PBEsol run on MgZn3Se4 (P-43m) finished: computed electronic band gap = 1.47 eV
HSE06 run on Al1 Ga1 N2 (I-42d) finished: computed electronic band gap = 4.24 eV
GW (G0W0 from HSE06) run on Cl6 In1 Li2 Na1 (R3), -2.4% biaxial strain in the (10-10) plane finished: computed electronic band gap = 6.82 eV
BLYP run on LaRh (P21/m) finished: computed electronic band gap = 0.00 eV
rMS-RPBEl run on InAl5P4As2 (P3m1) finished: computed electronic band gap = 0.82 eV
HSE06 run on zincblende zinc monoxide, +2.4% uniaxial strain along [001] finished: computed electronic band gap = 2.34 eV [experiment: unstrained ZnO (zinc blende, F-43m): band gap = 3.27 eV]
LDA run on Mg2Zn2STe3 (Pmm2), +3% uniaxial strain along [100], other dimensions held finished: computed electronic band gap = 1.06 eV
r²SCAN+D3(BJ) run on orthorhombic silicon(IV) sulfide (Ibam), -1.5% uniaxial strain along [100] finished: computed electronic band gap = 3.12 eV
HSEsol run on Cd1 Se2 Zn1 (P4/mmm) finished: computed electronic band gap = 0.00 eV [experiment: Cd1 Se2 Zn1 (alloy, F-43m): band gap = 2.1 eV (experimental value quoted from Adachi's 2009 compilation)]
HSE06 run on Ba1 Cu2 Mg1 (R-3m) finished: computed electronic band gap = 0.00 eV
HSE06+D3 run on ZnAt2 (P-3m1) finished: computed electronic band gap = 2.18 eV
HISS run on Al1 Cu3 S4 (I-42m) finished: computed electronic band gap = 0.00 eV